Computed values

Crystal  Space group  Case  Functional  Remark  Result  measured
Y6InGaN8 (yttrium indium gallium nitride)  C2/m  -  DFT-LDA  -  hole eff. mass (directional harmonic avg.) 0.640 m0  -
hcp yttrium  P63/mmc  -  DFT (PBEsol)  -  minimum optical phonon frequency ω_min at the Γ point (imaginary modes negative) 89.94 cm-1  -
Fe5Co2Ni3 intermetallic  P4/mmm  -  EAM (force field)  -  bulk modulus B_0 140 GPa  -
Pb2TiSnO6  P4/mmm  -  DFT (PBE)  -  lattice parameter a 4.060 Å; c lattice constant 8.061 Å; calculated density 8.459 g/cm3; mean nearest-neighbor separation 2.156 Å; distance from oxygen to the closest atom in its first coordination shell 1.937 Å; longest O–neighbour distance in the first coordination sphere 2.094 Å  -
SrAl4 intermetallic  I4/mmm  -  PET-OMat-S (machine-learned potential)  without LO-TO splitting  highest optical phonon frequency at Γ 354 cm-1  -
ZnMgCd4Se2Te4  P3m1  -  DFT (PBEsol)  -  volume per atom 31 Å^3/atom  -
WSeTe  P63mc  -  PBE+D3(BJ)  -  lattice parameter a 3.387 Å; c lattice constant 13.24 Å; calculated density 9.858 g/cm3; mean nearest-neighbor separation 2.603 Å; distance from selenium to the closest atom in its first coordination shell 2.545 Å; longest Se–neighbour distance in the first coordination sphere 2.545 Å  -
VMo2IrO8 (vanadium molybdenum iridium oxide)  Imm2  at 10 GPa  DFT (PBEsol)  -  DOS near E_F (about ±0.4 eV) 0.336 states/eV per atom  -
NbNaO2S  P4/mmm  at 10 GPa  DFT (PBEsol)  doubtful  CBM effective mass 0.22 m0  -
RuNiSi2 (ruthenium nickel silicide)  P21  -  DFT-LDA  -  minimum optical phonon frequency ω_min at the Γ point (imaginary modes negative) 144.4 cm-1  -
CuI  P4/nmm  +2% uniaxial strain along [110]  optB88-vdW  -  volume per atom 27 Å^3/atom  unstrained CuI (F-43m): volume 27.74 Å³/atom (diffraction)
Zr3Hf3N4O6  Cm  +1.5% shear strain between [001] and [100]  r2SCAN meta-GGA  doubtful  hole eff. mass (directional harmonic avg.) 1.405 m0  -